Calculated properties

We ran r²SCAN on 33R-SiC in R3m, no. 160 and found that its cell volume per atom is 10.3 Å3/atom. Experiment gives SiC (P3m1) a volume of 10.34 Å³/atom (diffraction).
When MnAl$_{2}$Sn in P6$_{3}$/mmc, no. 194 is calculated with r²SCAN, the cell volume per atom is 16.3 Å3/atom.